Calculated properties

inverse trirutile Cr2WO6 [P4_2/mnm] by hybrid DFT (HSE06) → magnetic moment 0.00 μ_B/atom
SrCu2O4 [I4_1/a] by DFT-PBE → theoretical bandgap energy 0.70 eV
Rb2CuRhCl6 [Fm-3m] by r2SCAN+rVV10 → magnetic moment 0.00 μ_B/atom
Pd3H2 [P-3m1] by DFT-PBEsol → mass per unit volume 11.00 g/cm³, N(E_F) 0.31 per eV per atom
Sr3Al2P4 [C2/c] by diffusion Monte Carlo on cohesion (with LDA's fixed nodes, against r2SCAN) → ΔE_coh (DMC − DFT) -0.10 eV atom⁻¹
Ba2SrNb2O8 [C2/m] by DFT (r2SCAN) → volume 16.7 Å³/atom
SnRu2O2Cl4 [C2/m] by DFT (r2SCAN) → max. atomic moment 0.58 μB, J_s 0.14 T, energy gain of the FM state over the most stable alternative spin configuration 0.0 meV per magnetic atom
LaMnPO [P4/nmm] by r2SCAN+rVV10 → theoretical minimum direct energy gap 1.17 eV [expt.: band gap = 1.0 eV (295 K, infrared transmission)]
Ti4Mn3Cu [Im-3m] by DFT (r2SCAN) → max. atomic moment 1.90 μB, J_s 0.17 T, magnitude of the spin polarisation P at the Fermi energy 64 %
osmium oxide pentafluoride [Pnma] by r2SCAN+rVV10 (remark: the magnetic order is undecided) → magnetic moment 0.14 μ_B/atom
NbVS4 [Pm] by r2SCAN+rVV10 → magnetic moment 0.00 μ_B/atom
NaBiV2O6 [I4mm] by r2SCAN+U → formation enthalpy -2.18 eV atom⁻¹
LiPbF3 [R-3] by r2SCAN+rVV10 → formation enthalpy -2.66 eV atom⁻¹
RbOH·H2O [Cmc2_1] by hybrid DFT (HSE06) → theoretical minimum direct energy gap 6.20 eV
ThTeI2 [C2/m] by r2SCAN+D4 → ΔE for I(s) release 1.24 eV atom⁻¹
TiNbCu [P4/nmm] by DFT (r2SCAN) → volume 15.4 Å³/atom
CuP2O6 [C2/c] by DFT-PBEsol → mass per unit volume 3.29 g/cm³
Rb2MnClF4 [P4/mmm] by hybrid DFT (HSE06) → magnetic moment 0.00 μ_B/atom
CsFe(CO3)2 [I-42d] by DFT (r2SCAN) → magnetic moment 0.00 μ_B/atom
CrMoF6 [Fm-3m] by DFT-PBE → mass per unit volume 3.49 g/cm³, cohesive energy 4.60 eV atom⁻¹
Cs2ThI3Cl3 [Pmn2_1] by DFT (r2SCAN) → volume 44.7 Å³/atom
Lu2TaW2Si4 [P2_1/c] by DFT-PBE → volume 16.6 Å³/atom
K2NaCoCl6 [I4/m] by r2SCAN+rVV10 → formation enthalpy -1.72 eV atom⁻¹
Y2MoBe4S [R-3m] by DFT (r2SCAN) → formation enthalpy -0.67 eV atom⁻¹